Simulation summary

[DFT-PBEsol] tetragonal Fe2Co2MnNi (space group #123): net moment = 2.15 μB per atom
[hybrid DFT (HSE06)] TiIrBr6 (space group C2/c): net moment = 0.12 μB per atom
[DFT-PBEsol] hexagonal Co2Sn (space group #194), at p = 10 GPa: net moment = 0.34 μB per atom [experiment: Co2Sn (P63/mmc) at ambient pressure: saturation moment per atom 0.2667 μB (polycrystal, 10 K, magnetometry)]
[DFT-PBE] tetragonal LaCo9Si4 (space group #140): net moment = 0.36 μB per atom
[DFT (LDA)] Cs2FeAsI (space group Ima2): net moment = 0.41 μB per atom
[DFT-PBE] cubic CaRuO3 (space group Pm-3m) (remark: not the ground state; doubtful): net moment = 0.34 μB per atom
[PBE0] monoclinic Zn2Mn3O8 (space group #12): net moment = 0.69 μB per atom
[optB86b-vdW] monoclinic FeCl2 (iron dichloride) (space group #12), at the lattice parameters of MnCl2: net moment = 0.00 μB per atom [experiment: unstrained FeCl2 (R-3m): saturation moment per atom 1.467 μB (single crystal, in a saturating field, 4.2 K, saturation magnetisation above the metamagnetic transition)]
[vdW-DF-cx] orthorhombic Pb2RuSnO6 (space group #25): net moment = 0.13 μB per atom
[r2SCAN+rVV10] L12-ordered Fe3Pt: net moment = 2.27 μB per atom [experiment: saturation moment per atom 2.2 μB (Cu3Au (L1_2) type, ordered, extrapolated to 0 K, magnetization)]
[DFT (r2SCAN)] Cr8TlO13 (space group R-3): net moment = 1.04 μB per atom
[PBE+U] rhombohedral Ba3CoGaO6 (space group #167): net moment = 0.00 μB per atom
[DFT (r2SCAN)] monoclinic Li2Mn3GaO6 (space group #5): net moment = 0.42 μB per atom
[DFT (r2SCAN)] hexagonal MgGdGa (space group #189): net moment = 2.36 μB per atom
[DFT (LDA)] Cs2FeGaS4 (space group C2), +1.5% biaxial strain in the (001) plane: net moment = 0.00 μB per atom
[DFT (LDA)] rhombohedral Mn2Te3 (space group #167), under biaxial strain of -0.8% in the (0001) plane: net moment = 0.00 μB per atom